| Crystal | Symmetry | Case | observed | Theory | Result |
|---|---|---|---|---|---|
| RuNb2Ti2 | I4/mmm | - | - | DFT (PBEsol) | E_f -0.28 eV/atom |
| TaLuSe4 | P2/c | uniaxial ε_[010] = -3%, ε⊥ = 0 | - | hybrid DFT (HSE06) | calculated Eg (direct) 1.269 eV; E(ε) − E(0) 7.110 meV/atom; applied uniaxial stress (σ > 0 for tension) -3.254 GPa |
| Bi3GaIn2 | I-4m2 | - | - | DFT (LDA) | E_f 0.02 eV/atom |
| rutile iridium(IV) oxide | - | uniaxial ε_[110] = +2%, ε⊥ = 0 | - | DFT (r2SCAN) | electron-phonon coupling constant λ 0.171; electron mean free path λ (300 K) 14.31 nm |
| Ta4Ti | R-3m | biaxial ε∥ = -3.6%, (0001) plane | - | DFT (r2SCAN) | lowest Γ-point phonon frequency excluding acoustic modes (imaginary reported as negative) 96.00 cm⁻¹ |
| Sc2CuGa | P4/mmm | - | - | SG4 | lowest Γ-point phonon frequency excluding acoustic modes (imaginary reported as negative) 25.40 cm⁻¹ |
| AlRu4Ti3 | Pmmm | - | - | DFT (r2SCAN) | density of states N(E) averaged over approximately EF ± 0.2 eV 0.347 states/eV per atom |
| rocksalt zinc monoselenide | - | biaxial ε∥ = +2%, (001) plane | unstrained ZnSe (F-43m): volume 22.55 Å³/atom (diffraction) | mBEEF | cell volume per atom 19.5 Å3/atom |